{"formula": "ordered HgSe0.5Te0.5", "sg": "P-4m2, #115", "xc": "Stillinger-Weber (force field)", "volume [Å³ per atom]": 30.9}
{"formula": "Sn3GeO4", "sg": "Cm", "xc": "rev-vdW-DF2", "volume [Å³ per atom]": 17.2}
{"formula": "Sn2GeSiS8", "sg": "Cmm2", "xc": "DFT (PBE)", "density of states within about 0.4 eV of the Fermi level [states/eV per atom]": 0.197}
{"formula": "ScNbO4", "sg": "P-4m2, #115", "xc": "DFT (PBE)", "lattice constant a [Å]": 3.515, "lattice constant c [Å]": 5.262, "density [g/cm³]": 5.156, "mean distance to the nearest neighbour [Å]": 2.013, "shortest distance from O to its first shell of neighbours [Å]": 1.974, "longest distance from O to its first shell of neighbours [Å]": 2.053}
{"formula": "ordered W0.5Mo0.5Te2", "sg": "P-3m1, #164", "case": "-0.75% (0001) biaxial strain", "xc": "rev-vdW-DF2", "volume [Å³ per atom]": 25.1}
{"formula": "ordered W0.75Mo0.25O3", "sg": "P4mm, #99", "case": "+1.6% (001) biaxial strain", "xc": "DFT (PBE)", "mean in-plane stress, positive in tension [GPa]": 6.638}
{"formula": "ZrTaHf2N4", "sg": "R-3m, #166", "xc": "PET-OMAD-S (machine-learned potential)", "shear modulus (Hill average) [GPa]": 135.2, "Young's modulus (Hill average) [GPa]": 345.2, "elastic constant C11 [GPa]": 428.1, "elastic constant C12 [GPa]": 147.8, "elastic constant C13 [GPa]": 201.1, "elastic constant C33 [GPa]": 362.3}
{"formula": "8H-ZnS", "case": "-1.2% (0001) biaxial strain", "observed": "unstrained ZnS (8-layer polytype, P63mc): volume = 19.71 Å³/atom (diffraction)", "xc": "Stillinger-Weber (force field)", "volume [Å³ per atom]": 19.6}